Simulation summary

Crystal & Symmetry & System & Functional & Volume per atom [Å³ per atom] & lab value \\
\hline
Fe2Al & P-3m1 & - & DFT-PBEsol & 11.8 & - \\
C3NbVW & #107 & - & DFT-r2SCAN & 10.3 & - \\
Au5W & #155 & - & EAM (force field) & 17.3 & - \\
CdCu2S2Se2Si & #42 & at 0.5 GPa & DFT-r2SCAN & 20.5 & - \\
GaSiSrZn2 & #107 & +1.6% uniaxial strain along [100] & DFT-r2SCAN & 19.6 & - \\
ordered K3Au2Br0.5Cl0.5 & #139 & - & DFT-HSE06 & 31.7 & - \\
AgMgP & #129 & - & DFT-PBEsol & 17.3 & - \\
SnSiSe3 & R-3 & - & AM05 & 24.7 & - \\
BrClCsCu & #63 & - & DFT-r2SCAN & 30.4 & - \\
CrV4 & #166 & at 12 GPa & DFT-r2SCAN & 12.2 & - \\
Sr2GeSe4 & Ama2 & -1.5% biaxial strain in the (001) plane & DFT-r2SCAN & 28.9 & unstrained Sr2GeSe4 (Ama2): volume 28.70 Å³/atom (diffraction) \\
Nb5Sn2W & #115 & - & DFT-PBEsol & 17.8 & - \\
GeTe2 & P21/c & at 1.5 GPa & rVV10 & 31.2 & - \\
TeZn & - & - & SOGGA & 27.6 & volume 28.08 Å³/atom (diffraction) \\
HfIn2N2 & Pm & - & rVV10 & 17.1 & - \\
CuNiSi2Ta & #119 & - & SevenNet-0 (machine-learned potential) & 13.3 & - \\
GdO2Sc & #166 & - & DFT-r2SCAN & 17.4 & - \\
GeO4Sr2 & #139 & - & DFT-r2SCAN & 13.0 & - \\
AuV & #129 & at 16 GPa & revTPSS & 14.1 & - \\
La2NNiPt & #123 & - & DFT-r2SCAN & 19.7 & - \\
LaScPt2Zn & I-4m2 & -1.5% biaxial strain in the (001) plane & DFT-HSE06 & 20.6 & - \\
STeW & #160 & +2% biaxial strain in the (0001) plane & rVV10 & 23.1 & - \\
Pb3S2Te & P-3m1 & - & DFT-r2SCAN & 29.2 & - \\
wurtzite AlSb & - & -1.5% biaxial strain in the (0001) plane & DFT-r2SCAN & 28.9 & unstrained AlSb (F-43m): volume 28.86 Å³/atom (diffraction) \\